DFT results

Ru6Co4CuNi in P3m1, 1 + 1 superlattice by MACE-MPA-0 (machine-learned potential) → elastic stiffness constant C44 90.12 GPa, Poisson's ratio (Voigt–Reuss–Hill average) 0.283, polycrystalline longitudinal elastic wave velocity vl 6.044 km/s, aggregate shear-wave velocity VS 3.325 km/s, Debye temperature (elastic) 472.3 K
CsRbCaMgSb2 in Pm, #6, 2/2 SL by r2SCAN (remark: doubtful) → hole effective mass mh* harmonically averaged over directions 0.890 m_e
Sr3MgSe2S2 in P4mm, 2 + 2 superlattice by PBEsol → hole effective mass mh* harmonically averaged over directions 0.438 m_e, ω_max(Γ) of the simulation cell 333.1 cm-1
AlGaTe3 in Pmm2, #25, 2/2 SL by PBEsol → calculated energy band gap 1.05 eV
Au4Ni in I4/mmm by LDA (remark: doubtful: it includes the strain energy of another functional's geometry) → ΔEf 0.06 eV per atom
Sr2AuBi in Fm-3m, #225 by HSE06 → ΔEf -0.91 eV per atom
Ta in Im-3m by LDA → calculated energy band gap 0.00 eV; vs experimental value: band gap = 0 eV (a metal, no gap)
β-PbO in Pbcm by r2SCAN+rVV10 → average volume per atom 19.2 Å³/atom; vs experimental value: volume = 19.08 Å³/atom (diffraction)
BaSrAu2P2 in I-4m2, #119, 1/1 SL by r2SCAN → average volume per atom 24.5 Å³/atom
Ir4Co3Ni3 in P4/mmm, #123, 1/1 SL by vdW-DF-cx (remark: doubtful) → magnetic moment 0.45 μ_B/atom
AuCuCoSn in Pmmm, #47 by HSE06 → average volume per atom 14.8 Å³/atom
AuAlSn in Pmmn, #59, 2/2 SL by PBEsol → mean Sn–neighbor distance (4 nearest neighbors) 2.873 Å
NiC in Cmcm, #63 by HSE06 → average volume per atom 8.1 Å³/atom
Sr2Ni2Cu2SiGe in P3m1, #156, 2/2 SL by AM05 (remark: doubtful: it includes the strain energy of another functional's geometry) → ΔEf -0.35 eV per atom
CoNi in P4/nmm, #129 by mBEEF → magnetic moment 1.27 μ_B/atom; vs experimental value: Co0.5Ni0.5 (alloy, fcc, Fm-3m): saturation moment per atom = 1.173 μB (298 K)
Ni3GaTe2, sheet, two layers, parallel, Te over Te by HSE06+D3(BJ) → density of states within about 0.2 eV of the Fermi energy 0.404 states/eV per atom